DFT results

Crystal & Space group & System & measured & Method & Remark & Result \\
\hline
Si$_{7}$Ge$_{9}$ & P3m1, #156 & +2.4% uniaxial strain along [0001], other dimensions held & - & PET-OMat-S (machine-learned potential) & - & frequency of the lowest Γ-point optical mode (negative values denote imaginary frequencies) 38.13 cm-1 \\
NaAuTe & P6$_{3}$mc, #186 & - & NaAuTe (P63/mmc): volume 25.54 Å³/atom (diffraction) & PBEsol & - & mean atomic volume 25.9 Å^3/atom \\
Ca2NiAuIn4 & Amm2 & - & - & optB88-vdW & doubtful: it includes the strain energy of another functional's geometry & ΔH$_{f}$ -0.48 eV/atom \\
Sc2PdAu3 & P4mm & - & - & MACE-MPA-0 (machine-learned potential) & - & G$_{Hill}$ 53.85 GPa; VRH Young's modulus 140.4 GPa; C$_{11}$ 152.4 GPa; C$_{12}$ 100.0 GPa; C$_{13}$ 87.14 GPa; C$_{33}$ 228.8 GPa \\
MgTlO$_{6}$I & P312, #149 & at 16 GPa & - & M08-SO & - & computed direct band gap 6.242 eV \\
Hf$_{2}$ZnN & R-3m, #166 & +2.4% biaxial strain in the (0001) plane, other dimensions held & - & HSE06 & - & DOS near E$_{F}$ (about ±0.2 eV) 0.283 states/eV per atom; elastic strain energy 19.73 meV atom⁻¹; mean biaxial stress (tension positive) 8.261 GPa \\
Sc$_{2}$VZnN & P4/mmm, #123 & - & - & PBEsol+SOC & - & net spin moment 0.26 Bohr magnetons per atom \\
CuPdAu7 & P312 & - & - & MS1 & - & ΔH$_{f}$ -0.05 eV/atom \\
InSn & P4/mmm, #123 & +2% uniaxial strain along [100], other dimensions held & unstrained InSn (phase not stated): band gap 0 eV (a metal, no gap) & r²SCAN & - & computed E$_{gap}$ 0.00 eV \\
HfRhCuSi$_{2}$ & I-4m2, #119 & - & - & PBEsol & - & mean atomic volume 14.3 Å^3/atom \\
NbS2 & R-3m & at 0.5 GPa & - & GFN1-xTB (tight binding) & - & mean atomic volume 15.9 Å^3/atom \\
Ge2Bi2S5 & P-3m1 & - & - & LDA & - & ΔH$_{f}$ -0.40 eV/atom \\
Y$_{2}$InN & P6$_{3}$/mmc, #194 & - & - & AM05 & - & DOS near E$_{F}$ (about ±0.2 eV) 0.598 states/eV per atom \\
GaAl$_{4}$N$_{5}$ & Imm2, #44 & +1% uniaxial strain along [100], other dimensions held & - & SG4 & - & computed E$_{gap}$ 3.02 eV \\
Pb2BiSbSe5 & Cm & - & - & PBEsol & - & mean atomic volume 29.2 Å^3/atom \\
Cs$_{2}$MgCdAsP & I2$_{1}$2$_{1}$2$_{1}$, #24 & - & - & PBEsol & - & mean atomic volume 29.3 Å^3/atom \\
WMo$_{2}$STe$_{3}$Se$_{2}$ & Cm, #8 & -3% biaxial strain in the (001) plane & - & r2SCAN+rVV10 & - & elastic strain energy 25.88 meV atom⁻¹; mean biaxial stress (tension positive) -6.185 GPa \\
Sc$_{3}$OsRuAu & I4/mmm, #139 & - & - & PBEsol & - & B$_{0}$ 150 GPa \\
Mg$_{6}$Zn$_{2}$N & Fm-3m, #225 & - & - & HISS & - & mean atomic volume 17.7 Å^3/atom \\
fluorite-type NiSi$_{2}$ & - & +6.75% shear strain between [110] and [001] & - & PBEsol & - & frequency of the lowest Γ-point optical mode (negative values denote imaginary frequencies) 281.0 cm-1 \\
Ra$_{4}$S$_{3}$O & C2/m, #12 & - & - & r²SCAN & - & average bond length from O to its 6 closest atoms 3.031 Å; average bond length from S to its 6 closest atoms 3.240 Å \\
VInPF6 & P3 & - & - & LDA & doubtful: it includes the strain energy of another functional's geometry & ΔH$_{f}$ -2.13 eV/atom \\
Sr$_{4}$GeS$_{5}$ & I4, #79 & at 2 GPa & - & MACE-MPA-0 (machine-learned potential) & - & mean atomic volume 25.8 Å^3/atom \\
MgAgAl & Cmcm, #63 & on the lattice of MgCuAl & - & r²SCAN & doubtful: a control may not isolate what it is meant to, or may not be quite as described & electron-phonon coupling constant λ 0.461; electron mean free path at 300 K 11.25 nm \\